Computed values

We ran r²SCAN+SOC on IrO2 in P42/mnm and found that its V/N is 10.7 Å3/atom. As measured, IrO2 (P42/mnm) has a volume of 10.68 Å³/atom (diffraction).